DFT results

Within PET-MAD-S 1.6 (machine-learned potential), Pb5HgS3Te3 (#156) is found to have an E_form of -0.35 eV/atom.
Within GGA-PBEsol, HgZnS2 (P2) is found to have an E_form of -0.36 eV/atom.
Within MACE-MPA-0 (machine-learned potential), AgInOS (#156) is found to have an E_form of -0.54 eV/atom.
Within PBE+D3(BJ), GaB3N2P2 (#25) is found to have an E_form of -0.06 eV/atom.
Within GGA-PBE, CaF2-type CoSi2 is found to have an E_form of -0.47 eV/atom. In experiments on it, the formation enthalpy is -98.7 kJ/mol (powder, 298 K, Knudsen effusion mass spectrometry).
LiPbGe (P63/mmc) was studied in GGA-PBEsol, where its E_form equals -0.05 eV/atom.
Within MACE-MPA-0 (machine-learned potential), PtNiCuAl (#99) is found to have an E_form of -0.35 eV/atom.
Within GGA-PBE, KAg2PS4 (#121) is found to have an E_form of -0.48 eV/atom.